hcp Cd (space group P63/mmc) by SevenNet-l3i5 (machine-learned potential) → incompressibility 31 GPa; vs observed: bulk modulus = 46.7 GPa (300 K)
ScInN2 (space group Pm) by PET-OMat-S (machine-learned potential) → incompressibility 177 GPa
Ba2ZnTeO6 (space group Fm-3m, cubic) by PBEsol → incompressibility 130 GPa; vs observed: Ba2ZnTeO6 (12-layer polytype, R-3m): bulk modulus = 108 GPa (powder, synchrotron X-ray diffraction in a diamond anvil cell with neon)
Ga3Al3N5P (space group P3m1) by PET-MAD-S 1.6 (machine-learned potential) → incompressibility 165 GPa
Ti2HfCN2 (space group C2/m) by PET-MAD-S 1.6 (machine-learned potential) → incompressibility 241 GPa
HgZnSe2 (space group P6_3mc, hexagonal) by Stillinger-Weber (force field) → incompressibility 59 GPa
Ag2SiO3 (space group Cmcm, orthorhombic) by PBEsol (remark: doubtful: the cell is unstable against strain in DFT) → incompressibility 73 GPa
BC8 Si by Tersoff (force field) → incompressibility 96 GPa; vs observed: bulk modulus = 117 GPa (Si-III (bc8), pressure derivative fixed at 5, compression)
Zn2HgTe3 (space group I-4m2, tetragonal) by Stillinger-Weber (force field) → incompressibility 48 GPa
LiAgCuSe2 (space group C2/m, monoclinic) by SevenNet-0 (machine-learned potential) → incompressibility 45 GPa
ReO3-type WO3 by PBEsol → incompressibility 247 GPa; vs observed: WO3 (P21/c): bulk modulus = 27 GPa
Cd2ZnTe3 (space group P3m1, trigonal) by PBE → incompressibility 37 GPa
ZrHf5C6 (space group C2/m, monoclinic) by MACE-MPA-0 (machine-learned potential) → incompressibility 284 GPa
cubic perovskite BaTiO3 by PBEsol → incompressibility 178 GPa; vs observed: bulk modulus = 200 GPa (cubic perovskite)
CsSrClI2 (space group P4/mmm, tetragonal) by MACE-MPA-0 (machine-learned potential) → incompressibility 14 GPa
ZnGeN2 (space group R-3m) by PET-OMAD-S (machine-learned potential) → incompressibility 212 GPa
Hg2MgS2Se (space group I-4m2) by PET-OMAD-S (machine-learned potential) → incompressibility 54 GPa
Hf2GeSiO8 (space group I-4, tetragonal) by MACE-MPA-0 (machine-learned potential) → incompressibility 223 GPa
ZrSSe (space group P3m1) by rev-vdW-DF2 → incompressibility 35 GPa
MgZnGa4O8 (space group F-43m, cubic) by SevenNet-0+D3(BJ) (machine-learned potential) → incompressibility 171 GPa
Co2PdSi6 (space group P-3m1, trigonal) by PET-OMat-S (machine-learned potential) → incompressibility 140 GPa
double perovskite Cs2AgInBr6 (space group Fm-3m, cubic) by PET-OMat-S (machine-learned potential) → incompressibility 22 GPa
AgVO3 (space group Fd-3m) by PBE → incompressibility 142 GPa
HfTi2NiSi4 (space group Pm, monoclinic) by PET-OMat-S (machine-learned potential) → incompressibility 144 GPa